Simulation summary

Calculations on NiAs-type NiSb with DFT-PBEsol yield a V/N of 16.8 A^3/atom. Measurements on it find a volume of 17.28 Å³/atom (diffraction).
Calculations on HfKCsF₆ [#156] (+1.2% (0001) biaxial strain) with DFT-PBEsol yield a V/N of 18.0 A^3/atom.
Calculations on VMo₂WTe₈ [#6] with r2SCAN+D3(BJ) yield a V/N of 25.0 A^3/atom.
With PBE+D3(BJ), we obtain for PtHfS₂Se₂ [#156] (-1% strain applied along the [1-100] axis) a V/N of 21.6 A^3/atom.
With DFT-PBE, we obtain for ZnHg₂MgO₄ [#47] a V/N of 13.0 A^3/atom.
With DFT-PBE, we obtain for ZnNi₃ [#221] a V/N of 11.4 A^3/atom.
With DFT (LDA), we obtain for Cs₄Cl₃Br [#47] a V/N of 32.5 A^3/atom.
With rev-vdW-DF2, we obtain for WSnS₂Se₂ [#10] (at 2 GPa) a V/N of 21.4 A^3/atom.